{"compound": "Co4Ni5", "space_group": "I4/mmm", "method": "r2SCAN", "V/N [Å³ per atom]": 10.6}
{"compound": "magnesium scandium selenide spinel", "expt.": "optical gap = 2.3 eV (a weak edge, below a stronger one near 2.8 eV, at 295 K, from a Tauc plot of absorption, on a powder)", "method": "HSE06", "calculated band gap [eV]": 2.02}
{"compound": "CdAlSbTe", "space_group": "R3m", "method": "HSE06+D3", "calculated band gap [eV]": 2.01}
{"compound": "YHfAg6", "space_group": "P4mm", "system": "(001) surface", "method": "r2SCAN", "γ_surf [J m-2]": 0.99}
{"compound": "Sn12Ge11TeO48", "space_group": "P-1", "method": "B3LYP", "calculated E_g^SOC [eV]": 1.96, "volumetric mass density [g/cm3]": 6.47, "energy relative to the most stable decomposition products [meV per atom]": 104}
{"compound": "LaNd6BiO12", "space_group": "R-3", "method": "r²SCAN+rVV10", "B_0 [GPa]": 130}
{"compound": "LiGdHg2Cd12S16", "space_group": "I-42m", "method": "r²SCAN+rVV10", "remark": "the magnetic order is undecided", "net magnetization [μB/atom]": 0.22}
{"compound": "BaYCuTe3(011)", "space_group": "Cmcm", "method": "r2SCAN", "γ_surf [J m-2]": 0.37}